Simulation summary

Ag2Pd2SnSb (P4mm)
functional: MACE-MPA-0 (machine-learned potential)
lowest optical phonon at the zone centre (negative if imaginary): 46.58 cm⁻¹

PdSe2F (C2221)
functional: LDA
calculated band gap: 0.00 eV

BrCl5MnTl2 (I4mm)
functional: HSE06
density: 4.740 g/cm³
mean distance to the nearest neighbour: 2.576 Å
lattice constant a: 7.081 Å
lattice constant c: 10.07 Å
mean distance from the Tl site to its 12 nearest neighbours: 3.554 Å

CrF6InSn (P3)
functional: HSE06
calculated band gap: 3.52 eV

CaCu (Pm-3m)
functional: BLYP
volume: 23.3 Å³/atom

CaMgTe5Zn3 (Imm2)
functional: PBEsol
volume: 31.6 Å³/atom

Pt3Rh (Pm-3m)
functional: SCAN+rVV10
formation energy: -0.04 eV/atom

Be3SeTe3Zn (R3m)
functional: HSE06
remark: doubtful: it includes the strain energy of another functional's geometry
formation energy: -0.56 eV/atom

Co4MnSc (F-43m)
functional: PBEsol
formation energy: -0.15 eV/atom

AlB2-type CrB2 (P6/mmm)
functional: HSE06
volume: 7.9 Å³/atom
measured: volume 7.82 Å³/atom (diffraction)

La3CuAl3Ge2 (P-62m)
functional: HSE06
density of states within about 0.2 eV of the Fermi level: 0.416 states/eV per atom

cubic SiV3, uniaxial strain ε = +0.8% along [111]
functional: rMS-RPBEl
density of states within about 0.2 eV of the Fermi level: 1.444 states/eV per atom
energy relative to the unstrained cell: -0.729 meV/atom
uniaxial stress, positive in tension: -0.270 GPa

InO3Sb (R3m)
functional: MS-B86bl
formation energy: -1.26 eV/atom

Br2Sr2Te (R-3m), uniaxial strain ε = +2.25% along [0001]
functional: MACE-MPA-0+D3(BJ) (machine-learned potential)
lowest optical phonon at the zone centre (negative if imaginary): 51.96 cm⁻¹

argutite (GeO2), uniaxial strain ε = -1% along [110]
functional: LDA
volume: 9.1 Å³/atom
measured: unstrained GeO2 (P42/mnm): volume 9.21 Å³/atom (diffraction)

BaCa3S4 (Cmmm), under +1.5% shear between [001] and [100]
functional: r2SCAN
remark: without LO-TO splitting
highest zone-center phonon: 279 cm-1